DFT (r2SCAN) run on InGa₃Bi₃As in #160 finished: calculated energy gap = 0.00 eV
hybrid DFT (HSE06) run on ZnBe₂Te₃ in #119 finished: calculated energy gap = 2.66 eV
G0W0 with spin-orbit coupling run on aluminum antimonide (AlSb) in #136 finished: calculated energy gap = 1.38 eV [lab value: AlSb (F-43m): band gap 1.68 eV (27 K)]
hybrid DFT (HSE06) run on K2BiTaO6 in Fm-3m finished: calculated energy gap = 2.35 eV
DFT (r2SCAN) run on BaIr₂BeB in #107 finished: calculated energy gap = 0.00 eV
TASK run on zinc nitride fluoride (Zn₂NF) in #33 finished: calculated energy gap = 3.03 eV [lab value: Zn2NF (phase not stated): band gap 2.8 eV]
r2SCAN+U run on orthorhombic molybdenum(VI) oxide finished: calculated energy gap = 2.38 eV [lab value: band gap 3.2 eV (orthorhombic alpha-MoO3)]
DFT (r2SCAN) run on Sc4Hf3Ge2N10 in P-3m1 finished: calculated energy gap = 0.00 eV